Computed values

formula & space group & method & volume [Å³/atom] & experiment \\
\hline
WS2 & P-6m2 & HSE06+D3 & 18 & WS2 (R3m): volume = 17.74 Å³/atom (diffraction) \\